We ran SevenNet-l3i5 (machine-learned potential) on anti-Ruddlesden-Popper Sr4P2O and found that its atomic volume is 26.8 A^3/atom. We ran GGA-PBE on ordered Si2.5Ge0.5Sb4 (Pm, No. 6) and found that its atomic volume is 33.2 A^3/atom. Measurements on IrO2 (P42/mnm) find a volume of 10.68 Å³/atom (diffraction). We ran GGA-PBEsol on rutile iridium oxide and found that its atomic volume is 10.5 A^3/atom. When Al4Ba (I4/mmm, No. 139) is calculated with PET-OMat-S (machine-learned potential), the lowest Γ-point phonon frequency excluding acoustic modes (imaginary reported as negative) is 78.97 1/cm. When pyrite-type rhodium diselenide (Pa-3, No. 205) is calculated with LDA, the DOS within ~0.4 eV of EF is 0.669 states/eV per atom. When WSb2 (Fdd2, No. 43) is calculated with LDA, the DOS within ~0.4 eV of EF is 0.632 states/eV per atom. When SnSrLi2S4 (I-42m, No. 121) (at p = 1 GPa) is calculated with PBE+D3, the directionally averaged hole effective mass (harmonic mean) is 0.772 m0. When Sn2Rb2H5Br (P4/mmm, No. 123) (at p = 2 GPa) is calculated with GGA-PBE, the unit-cell parameter a is 4.473 angstrom, the unit-cell parameter c is 10.24 angstrom, the mass density is 3.999 g/cm³, the mean NN distance is 2.427 angstrom, the minimum first-shell coordination distance d_min of Sn is 2.029 angstrom and the distance from Sn to its farthest first-shell neighbor is 2.237 angstrom. We ran HSE06@PBE on AsTaF8 (Cmmm, No. 65) (at p = 0.5 GPa) and found that its calculated Eg is 4.29 eV. We ran MACE-MPA-0 (machine-learned potential) on copper gallium oxide (P3m1, No. 156) and found that its lowest Γ-point phonon frequency excluding acoustic modes (imaginary reported as negative) is 57.67 1/cm. When ordered GeS0.2Te0.8 (Cm, No. 8) (under biaxial strain of +2.4% in the (001) plane, other dimensions fixed) is calculated with HSE06@PBE, the calculated direct band gap is 1.061 eV. When B1 lanthanum nitride is calculated with r²SCAN, the calculated direct band gap is 0.248 eV. When ordered Sc0.75Ga0.25N (C2/m, No. 12) is calculated with GGA-PBEsol, the mass density is 5.028 g/cm³, the mean NN distance is 2.184 angstrom, the unit-cell parameter a is 10.29 angstrom, the unit cell dimension b is 3.121 angstrom, the unit-cell parameter c is 5.427 angstrom and the conventional-cell β is 99.01 °. We ran HSE on ZrFe2SrO6 (P4/mmm, No. 123) (at p = 12 GPa) and found that its net spin moment is 0.20 Bohr magnetons per atom. When Sn2SiC (Cm, No. 8) is calculated with GGA-PBEsol, the formation energy from the elements is 0.34 eV per atom. We ran GGA-PBE on dinickel boride (I4/mcm, No. 140) (under biaxial strain of +2% in the (100) plane, other dimensions fixed) and found that its DOS within ~0.2 eV of EF is 0.646 states/eV per atom and its strain-induced change in total energy is 11.56 meV/atom. When a nanosheet of InSbSe3 (keeping the BiSbSe3 lattice) is calculated with GGA-PBEsol, the calculated Eg is 0.60 eV. When RuSi2 (Fm-3m, No. 225) (keeping the CoSi2 lattice) is calculated with GGA-PBEsol, the DOS within ~0.2 eV of EF is 0.588 states/eV per atom and the ⟨vF⟩ is 6.463 10⁵ m/s. We ran MACE-MPA-0 (machine-learned potential) on a nanosheet of NiRuCl6 (+1% in-plane biaxial strain) and found that its strain-induced change in total energy is 1.058 meV/atom and its average in-plane stress (tensile positive) is 0.394 N/m. We ran GGA-PBEsol on Li2CdGeO4 (C2/m) and found that its lowest Γ-point phonon frequency excluding acoustic modes (imaginary reported as negative) is 108.6 1/cm. We ran WC on ordered Sc0.5In0.5N (P4/mmm, No. 123) and found that its calculated direct band gap is 0.923 eV. When TaTi2HfSi4 (Pmmm, No. 47) is calculated with LAK, the DOS within ~0.2 eV of EF is 0.513 states/eV per atom. We ran PBEsol+D3(BJ)+SOC on ordered AlAs0.5Sb0.5 (P-4m2, No. 115) and found that its formation energy from the elements is -0.17 eV per atom. When AlNiCo (P3m1, No. 156) (under biaxial strain of -2.25% in the (10-10) plane, other dimensions fixed) is calculated with GGA-PBEsol, the calculated Eg is 0.00 eV. We ran PET-MAD-S 1.6+D3(BJ) (machine-learned potential) on AlGaInAs3 (P3m1, No. 156) and found that its atomic volume is 24.3 A^3/atom. We ran PET-OMat-S (machine-learned potential) on PtGeSTe (R3m, No. 160) and found that its atomic volume is 20.7 A^3/atom. We ran GGA-PBE on AuCoMg4Li2 (R-3m, No. 166) (+2.4% [0001] uniaxial strain) and found that its DOS within ~0.2 eV of EF is 0.531 states/eV per atom. We ran r²SCAN on ordered Sn0.6Si0.4 (Cm, No. 8) (-2% biaxial strain parallel to (001)) and found that its unit-cell parameter a is 13.98 angstrom, its unit cell dimension b is 4.240 angstrom, its unit-cell parameter c is 10.59 angstrom, its mass density is 4.931 g/cm³, its mean NN distance is 2.511 angstrom and its minimum first-shell coordination distance d_min of Sn is 2.550 angstrom. When NbZrO4 (P21, No. 4) is calculated with LDA, the lowest Γ-point phonon frequency excluding acoustic modes (imaginary reported as negative) is 136.7 1/cm. When PbAs2O6 (P-31m, No. 162) is calculated with r²SCAN, the calculated Eg is 2.55 eV. When YSc2N3 (P-3m1, No. 164) (-1% biaxial strain parallel to (0001)) is calculated with GGA-PBEsol, the strain along the (0001) plane normal is 0.481 %. Measurements on LiBr (Fm-3m) find a volume of 20.81 Å³/atom (diffraction). When rock-salt lithium bromide (Fm-3m, No. 225) is calculated with PET-MAD-S 1.6 (machine-learned potential), the atomic volume is 20.5 A^3/atom.